| compound | symmetry | system | experimental value | theory | remark | result |
|---|---|---|---|---|---|---|
| zinc blende CdSe | F4̄3m | - | CdSe (F-43m): electron mass 0.119 m_e (film, doped, 10.5 nm, 4.2 K, cyclotron resonance) | DFT (LDA) | - | average electron effective mass 0.04 mₑ |
| zircon-type BNbO₄ | - | (110) surface, film thickness 4.4 Å | - | HSE06@PBE | - | calculated bandgap 4.5 eV |
| SnSSe | P63mc | sheet, 2 layers | - | PBE+D3(BJ) | doubtful | ionization potential (IP) 6.3 eV |
| Ta₃Nb₂VN₆ | P3 | neutral N vacancy defect (Va_N) (next to 1 Nb, 3 Ta and 1 V), 36-atom supercell, referenced to the pure elements | - | DFT (PBE) | - | ΔEf 3.0 eV |
| HfSnSSe₃ | P3m1 | Te atom occupying a S lattice site (TeS), substituted fraction x = 1/4 | - | PBE+D3(BJ) | - | substitution energy E_sub 0.8 eV |
| 2H-WTe₂ | - | isolated sheet, 2-layer-thick film | - | B3LYP | - | E_vac − E_CBM 3.3 eV |
| ordered Zr₀.₅Ti₀.₅O₂ | P2/c | (001) surface, film thickness 10.2 Å | - | DFT (PBE) | - | E_vac − E_CBM 3.9 eV |
| AlPN₂ | - | Ge atom occupying an Al lattice site (GeAl) in a sheet, 12.5% Ge-doped | - | DFT (PBE) | - | calculated widest DOS gap near the Fermi level EF 1.202 eV; calculated gap between the highest occupied and lowest unoccupied levels 0.000 eV |
| MgZnSiO4 | C2/m | - | - | DFT (r2SCAN) | doubtful | harmonic average of the effective mass of holes over crystal directions 3.322 mₑ |
| In₂AlP₂Sb | Imm2 | - | - | DFT (r2SCAN) | - | mean atomic volume 27 A^3/atom |
| MgCd₂Zn₃O₆ | Pmmm | - | - | MACE-MPA-0 (machine-learned potential) | - | highest zone-center phonon frequency of the computed cell 520.4 cm-1 |
| RbNaHI | P4mm | - | - | PET-OMat-S+D3(BJ) (machine-learned potential) | - | E_form -0.9 eV/atom |
| CoZnAsBr | R3m | (11-20) surface, 7.0 Å film | - | DFT (PBEsol) | - | average nearest-neighbor distance ⟨dNN⟩ 2.341 Å; slab thickness between the outermost nuclei 5.319 Å; shortest interatomic contact 2.223 Å |
| Ca₃GaAl₂Sb | Imm2 | (100) surface, film thickness 10.8 Å | - | DFT (PBE) | - | average nearest-neighbor distance ⟨dNN⟩ 2.854 Å; slab thickness between the outermost nuclei 9.365 Å; shortest interatomic contact 2.518 Å |
| hexagonal diamond Sn | - | substitutional P dopant (PSn), substituted fraction x = 1/36 | - | DFT (LDA) | - | D(E) averaged from about 0.4 eV below to about 0.4 eV above EF 0.199 states/eV per atom |
| Cu₂ZrP₂ | P3̄m1 | (0001) surface, film thickness 6.1 Å | - | vdW-DF-C09 | doubtful: it includes the strain energy of another functional's geometry | surface energy 1.2 J/m^2 |